orthorhombic La-4310 (space group Cmce) was studied in PBEsol, where its volume per atom equals 11.7 Å3/atom. In experiments on it, the volume is 12.16 Å³/atom (diffraction).
Within r2SCAN, corrected for spin-orbit coupling, monoclinic K<sub>2</sub>Sn<sub>2</sub>S<sub>5</sub> (space group C2/c) is found to have a computed smallest direct band-gap energy E<sub>g</sub>,dir of 2.10 eV.